We ran TASK on K substituting for Ra (K_Ra) in Ra2ZrSnO6 (space group Fm-3m) (substitution level 1/8) and found that its largest on-site spin moment is 0.043 Bohr magnetons. We ran r²SCAN+rVV10 on Ba3Rh2BiO9 (space group P-3m1) and found that its largest on-site spin moment is 0.815 Bohr magnetons. We ran rVV10 on Sn substituting for Si in CuSiO3 (space group Pmma) (1 in 6) (remark: not the ground state) and found that its largest on-site spin moment is 0.659 Bohr magnetons. When Mn3Al9Si (space group P63/mmc) is calculated with r²SCAN+rVV10 (remark: doubtful: the moment doesn't fit the electron count, so bands are partly filled on this k-mesh), the largest on-site spin moment is 1.961 Bohr magnetons. We ran optB88-vdW on a neutral As-site vacancy (V_As) in BaCa2As2O8 (space group R-3) (26 atoms per supercell) (remark: doubtful: the cell, or its vacuum, may be too small for this result) and found that its largest on-site spin moment is 0.572 Bohr magnetons. We ran PBEsol+SOC on GdBiO3 (space group Cm) and found that its largest on-site spin moment is 6.735 Bohr magnetons and its maximum absolute m_orb over all atomic sites is 0.017 Bohr magnetons. We ran r2SCAN meta-GGA on Ca2Cu2CoO2S2 (space group I4/mmm) (remark: doubtful) and found that its largest on-site spin moment is 1.620 Bohr magnetons. We ran HSE12s on SrAcFeO4 (space group I4mm) and found that its largest on-site spin moment is 4.227 Bohr magnetons. We ran LDA+U+SOC on cubic perovskite KUO3 and found that its largest on-site spin moment is 0.628 Bohr magnetons and its maximum absolute m_orb over all atomic sites is 1.151 Bohr magnetons. Measurements on it find an ordered moment of 0.2 μB (for U, low-temperature neutron powder diffraction). When a neutral La-site vacancy (V_La) (site 2 of 2) in NaLa2TaO6 (space group R3) (30 atoms per supercell) is calculated with r2SCAN meta-GGA, the largest on-site spin moment is 0.354 Bohr magnetons. When ScCrS3 (space group R-3) is calculated with DFT (PBEsol), the largest on-site spin moment is 2.675 Bohr magnetons. When the TlCrVI6 (11-20) surface (space group P312) (film thickness 14.2 Å) is calculated with DFT-LDA, the largest on-site spin moment is 3.491 Bohr magnetons. When MoV4SSe9 (space group R3m) is calculated with HSE12, the largest on-site spin moment is 1.435 Bohr magnetons. When Cm3CdO4 (space group Pm-3m) is calculated with LDA+U+SOC (remark: not the ground state), the largest on-site spin moment is 6.441 Bohr magnetons and the maximum absolute m_orb over all atomic sites is 0.110 Bohr magnetons. We ran SOGGA on Sr2MnZnO2S2 (space group Cm) and found that its largest on-site spin moment is 4.063 Bohr magnetons. When LiMnCl3 (space group R-3) is calculated with SCAN, the largest on-site spin moment is 4.511 Bohr magnetons. When HMnNiO3 (space group Cmc21) is calculated with DFT (PBEsol), the largest on-site spin moment is 3.165 Bohr magnetons. We ran DFT (PBEsol) on Nb6Mn3O11 (space group P-3m1) (remark: not the ground state; doubtful: the moment doesn't fit the electron count, so bands are partly filled on this k-mesh) and found that its largest on-site spin moment is 4.196 Bohr magnetons. We ran PBEsol+U on wolframite-type nickel molybdate (remark: not the ground state) and found that its largest on-site spin moment is 1.797 Bohr magnetons. Measurements on NiMoO4 (C2/m) find an ordered moment of 1.45 μB (for Ni, 1.5 K, neutron powder diffraction). We ran HSE06 hybrid DFT on a (001) film of cobalt diselenide (ca. 10 Å thick, outermost selenium exchanged for sulfur) and found that its largest on-site spin moment is 1.050 Bohr magnetons. When Sr2MnAsO6 (space group I4/m) is calculated with r2SCAN meta-GGA, the largest on-site spin moment is 3.412 Bohr magnetons. We ran r2SCAN meta-GGA on the protactinium tetrachloride (001) surface (space group I41/amd) (film thickness 11.2 Å) and found that its largest on-site spin moment is 1.118 Bohr magnetons. We ran HSE12 on a neutral He interstitial in Ba2Cu2CoO2S2 (space group I4/mmm) (36-atom cell) and found that its largest on-site spin moment is 2.613 Bohr magnetons. We ran r2SCAN meta-GGA on the (100) surface of YVO3 (space group Pnma) (5.6 Å film) and found that its largest on-site spin moment is 1.506 Bohr magnetons.